When TiSn3O8 (#71) is calculated with DFT (PBEsol), the volume is 11.7 Å³ per atom.
When Si2Te5 (#12) is calculated with DFT (PBEsol) (remark: doubtful: it relaxed to a cell whose proportions differ from the given one's by over 8%), the volume is 29.7 Å³ per atom.
When NaAcSbH (P-6m2) (+2% uniaxial strain along [0001], other dimensions held) is calculated with r2SCAN meta-GGA, the lowest optical phonon at the zone centre (negative if imaginary) is 60.17 cm⁻¹.
We ran DFT (PBEsol) on In5N3P2 (#160) (remark: without LO-TO splitting) and found that its highest zone-center phonon is 534 cm⁻¹.
When MgLaCu (#129) is calculated with HSE06 hybrid DFT, the volume is 24.6 Å³ per atom.
We ran PET-OMAD-S (machine-learned potential) on MgMoIr2 (#123) (remark: without LO-TO splitting) and found that its highest zone-center phonon is 317 cm⁻¹.
When LaZnAl2Ge (Fmm2) is calculated with HISS, the density of states within about 0.4 eV of the Fermi level is 0.386 states/eV per atom.
When PbZn3S4 (#215) is calculated with TM, the formation energy is -0.54 eV per atom.
When TaZrC2 (#59) (on the lattice of TaNbC2) is calculated with r2SCAN meta-GGA, the mean distance to the nearest neighbour is 2.205 Å and the mean distance from the Zr site to its 6 nearest neighbours is 2.268 Å.
We ran WC on TaMoRhPt (#47) and found that its formation energy is -0.49 eV per atom.
When NbTi2Ru3 (P4/mmm) is calculated with PET-OMAD-S (machine-learned potential), the formation energy is -0.56 eV per atom.
When gamma-gallium(II) selenide (+4.5% shear strain between [11-20] and [1-100]) is calculated with evGW@r2SCAN, the calculated smallest direct gap is 2.457 eV. As measured, unstrained GaSe (R3m) has a band gap of 2.0 eV.